DFT results

B2 YCu by DFT (PBEsol) → D(E) averaged from about 0.4 eV below to about 0.4 eV above EF 0.709 states/eV per atom, VRH shear modulus G 38.25 GPa, Young's modulus (Voigt–Reuss–Hill average) 98.59 GPa, elastic stiffness coefficient c11 124.8 GPa, elastic stiffness coefficient c12 54.29 GPa, elastic stiffness coefficient c44 40.39 GPa; vs observed: C11 113.4 GPa (300 K, experiment quoted from Morris et al. 2004), C12 48.4 GPa (300 K, experiment quoted from Morris et al. 2004), C44 32.3 GPa (300 K, experiment quoted from Morris et al. 2004)
antiperovskite Sc₃SnC by DFT (PBEsol) → D(E) averaged from about 0.4 eV below to about 0.4 eV above EF 0.457 states/eV per atom, VRH shear modulus G 87.66 GPa, Young's modulus (Voigt–Reuss–Hill average) 207.5 GPa, elastic stiffness coefficient c11 242.6 GPa, elastic stiffness coefficient c12 42.75 GPa, elastic stiffness coefficient c44 80.32 GPa
Y2SbP (P4/mmm) by DFT (PBEsol) → D(E) averaged from about 0.4 eV below to about 0.4 eV above EF 0.139 states/eV per atom, VRH shear modulus G 46.77 GPa, Young's modulus (Voigt–Reuss–Hill average) 116.2 GPa, maximum zone-centre phonon frequency ω_max of the modelled cell 221.0 cm⁻¹, formation energy referenced to the Fm3̄m phases of YSb and YP 113.4 meV atom⁻¹, ν (Hill average) 0.243
cubic ordered ScSe₀.₇₅S₀.₂₅ (Pm3̄m, no. 221) by optB88-vdW → D(E) averaged from about 0.4 eV below to about 0.4 eV above EF 0.567 states/eV per atom
cubic ordered Ta₀.₅Nb₀.₅ (Pm3̄m, no. 221) by DFT (PBEsol) → D(E) averaged from about 0.4 eV below to about 0.4 eV above EF 1.321 states/eV per atom, VRH shear modulus G 51.04 GPa, Young's modulus (Voigt–Reuss–Hill average) 140.9 GPa, maximum zone-centre phonon frequency ω_max of the modelled cell 199.4 cm⁻¹, mixing enthalpy (reference states: Nb and Ta, both in space group Im3̄m) -1.307 meV atom⁻¹, ν (Hill average) 0.380
tetragonal ScTiRu₂ (P4/mmm, no. 123) by DFT (PBEsol) → D(E) averaged from about 0.4 eV below to about 0.4 eV above EF 0.504 states/eV per atom, VRH shear modulus G 90.45 GPa, Young's modulus (Voigt–Reuss–Hill average) 235.0 GPa, maximum zone-centre phonon frequency ω_max of the modelled cell 318.3 cm⁻¹, ν (Hill average) 0.299, vL (polycrystal) 6.203 km/s
γ-magnesium silver antimonide by DFT (PBEsol) → D(E) averaged from about 0.4 eV below to about 0.4 eV above EF 0.161 states/eV per atom, VRH shear modulus G 19.59 GPa, Young's modulus (Voigt–Reuss–Hill average) 53.59 GPa, elastic stiffness coefficient c11 79.40 GPa, elastic stiffness coefficient c12 61.48 GPa, elastic stiffness coefficient c44 32.83 GPa; vs observed: MgAgSb (I-4c2): Young's modulus 55 GPa (polycrystal, nanostructure, indentation)
orthorhombic HfAlB₄ (Pmmm, no. 47) by DFT-LDA → D(E) averaged from about 0.4 eV below to about 0.4 eV above EF 0.133 states/eV per atom, formation energy referenced to the P6/mmm phases of HfB₂ and AlB₂ 83.06 meV atom⁻¹
tetragonal TaAl (P4/mmm, no. 123) by PBE+SOC → D(E) averaged from about 0.4 eV below to about 0.4 eV above EF 0.412 states/eV per atom
AlB2-type scandium diboride by DFT (PBE) → D(E) averaged from about 0.4 eV below to about 0.4 eV above EF 0.303 states/eV per atom
rock-salt yttrium monoarsenide by rev-vdW-DF2 → D(E) averaged from about 0.4 eV below to about 0.4 eV above EF 0.118 states/eV per atom
cubic Nb₆GaSn (Pm3̄, no. 200) by DFT (PBE) → D(E) averaged from about 0.4 eV below to about 0.4 eV above EF 1.185 states/eV per atom
rock-salt TiC (Fm-3m) by DFT (PBEsol) → D(E) averaged from about 0.4 eV below to about 0.4 eV above EF 0.161 states/eV per atom, VRH shear modulus G 186.4 GPa, Young's modulus (Voigt–Reuss–Hill average) 453.5 GPa, elastic stiffness coefficient c11 549.5 GPa, elastic stiffness coefficient c12 124.9 GPa, elastic stiffness coefficient c44 170.9 GPa; vs observed: shear modulus 183 GPa (polycrystal, 298 K), Young's modulus 430 GPa (whisker), C11 500 GPa (NaCl structure), C12 113 GPa (cubic, single crystal, 298 K), C44 175 GPa (cubic, single crystal, 298 K)
cubic IrRh₃Al₄ (Im3̄m, no. 229) by DFT (PBE) → D(E) averaged from about 0.4 eV below to about 0.4 eV above EF 0.294 states/eV per atom, formation energy referenced to the Pm3̄m phases of IrAl and RhAl -1.908 meV atom⁻¹
B2 nickel monoaluminide (Pm3̄m, no. 221) by DFT (PBEsol) → D(E) averaged from about 0.4 eV below to about 0.4 eV above EF 0.418 states/eV per atom
bcc vanadium metal by WC → D(E) averaged from about 0.4 eV below to about 0.4 eV above EF 1.575 states/eV per atom
fcc calcium metal by r2SCAN meta-GGA → D(E) averaged from about 0.4 eV below to about 0.4 eV above EF 1.037 states/eV per atom
face-centered cubic elemental lead by r2SCAN meta-GGA → D(E) averaged from about 0.4 eV below to about 0.4 eV above EF 0.478 states/eV per atom
Nb (columbium) by r2SCAN meta-GGA (remark: doubtful) → D(E) averaged from about 0.4 eV below to about 0.4 eV above EF 1.364 states/eV per atom
cubic CdPb₃ (Pm3̄m, no. 221) by DFT-LDA (remark: doubtful) → D(E) averaged from about 0.4 eV below to about 0.4 eV above EF 0.510 states/eV per atom
K (Im-3m) by DFT (PBEsol) → D(E) averaged from about 0.4 eV below to about 0.4 eV above EF 0.764 states/eV per atom, VRH shear modulus G 1.26 GPa, Young's modulus (Voigt–Reuss–Hill average) 3.40 GPa, elastic stiffness coefficient c11 4.14 GPa, elastic stiffness coefficient c12 3.49 GPa, elastic stiffness coefficient c44 2.84 GPa; vs observed: shear modulus 1.3 GPa (bcc), Young's modulus 3.6 GPa (bcc), C11 4.16 GPa (6 K), C12 3.1 GPa (cubic, single crystal, 298 K, adiabatic), C44 1.88 GPa (bcc, single crystal, 295 K, adiabatic)
Zn4Te3O (P-43m) by r2SCAN meta-GGA (remark: doubtful) → D(E) averaged from about 0.4 eV below to about 0.4 eV above EF 0.098 states/eV per atom
cubic VW (Pm3̄m, no. 221) by AM05 → D(E) averaged from about 0.4 eV below to about 0.4 eV above EF 0.870 states/eV per atom
tetragonal LiMg (P4/mmm, no. 123), 1 + 1 superlattice by r2SCAN meta-GGA → D(E) averaged from about 0.4 eV below to about 0.4 eV above EF 0.383 states/eV per atom, Drude plasma energy ħω_p averaged over directions 7.268 eV, ab-plane unscreened plasma frequency 7.245 eV, intraband plasma energy for polarisation parallel to the c axis 7.314 eV, ⟨ρλ⟩ (orientational average) 9.822 10⁻¹⁶ Ω m², (ρλ)_ab 9.923 10⁻¹⁶ Ω m²